Q: What does optB88-vdW give for BiLu5S4 [Immm] (remark: doubtful: it includes the strain energy of another functional's geometry)?
A: The E_f is -1.73 eV atom⁻¹.

Q: What does GGA-PBEsol give for β-MnNi?
A: The density of states within about 0.2 eV of the Fermi energy is 0.780 states/eV per atom, the average Fermi velocity is 3.284 10⁵ m/s, the spin polarisation near the Fermi level is -65.18 %, the maximum atom-resolved spin moment is 3.419 μ_B, the E_MAE (easy axis > 0) is 0.000 meV/atom and the magnetocrystalline anisotropy energy per unit volume (positive values favor an easy axis) is 0.000 MJ/m³.

Task: estimate the r²SCAN result for Pd2TiZrSi2 [P-4m2] (P-4m2 ordering, 67% unlike pairs).
Answer: density of states within about 0.4 eV of the Fermi energy 0.754 states/eV per atom and ΔE relative to the P-4m2 ordered structure (100% unlike pairs) 430.1 meV/atom

Task: estimate the r²SCAN result for ZnAl2B6 [P6/mmm].
Answer: calculated density 3.942 g/cm3, mean NN distance 1.941 Å, lattice parameter a 5.220 Å, c-axis lattice parameter 3.288 Å and average distance from the Zn site to its 12 nearest neighbors 2.403 Å

Q: What does GGA-PBEsol give for In4AgAuNi2 [P2/m]?
A: The density of states within about 0.2 eV of the Fermi energy is 0.417 states/eV per atom, the isotropic shear modulus μ (Hill approximation) is 24.53 GPa, the modulus of elasticity (Hill average) is 67.71 GPa, the isotropic Poisson ratio (VRH) is 0.380, the longitudinal sound velocity vl (polycrystalline) is 3.664 km s⁻¹ and the transverse wave speed cT in a polycrystalline solid is 1.612 km s⁻¹.

Q: What does MACE-MPA-0 (machine-learned potential) give for K2AuCuSe2 [C2/m] (+1.5% biaxial strain in the (010) plane)?
A: The V/N is 33.3 Å³ per atom.

Task: estimate the PET-OMat-S (machine-learned potential) result for ZrRuCoSi2 [F222].
Answer: V/N 14.7 Å³ per atom

Q: What does HSE06 give for In6NiCuPd4 [I4/mmm]?
A: The density of states within about 0.4 eV of the Fermi energy is 0.229 states/eV per atom.

Q: What does r2SCAN+D3(BJ) give for Nb2SSeTe2 [P3m1] (P3m1 ordering, 4% unlike pairs)?
A: The E_f is -0.79 eV atom⁻¹.

Task: estimate the rVV10 result for C10H14O4Pt [P-1] (at 2 GPa).
Answer: V/N 8.3 Å³ per atom
When C10H14O4Pt (P-1) at ambient pressure is measured, the volume is 9.54 Å³/atom (200 K, diffraction).

Task: estimate the HSE06 result for Na5H4F [R-3m] (-1% (0001) biaxial strain).
Answer: lattice strain perpendicular to the (0001) planes 0.388 %

Task: estimate the GGA-PBEsol result for mu-Co7Nb6 [R-3m] (+1% [0001] uniaxial strain).
Answer: lattice parameter a 4.794 Å, c-axis lattice parameter 25.93 Å, calculated density 9.363 g/cm3, mean NN distance 2.505 Å, smallest first-neighbour distance of niobium 2.612 Å and longest center-to-vertex distance in the Nb coordination polyhedron 3.086 Å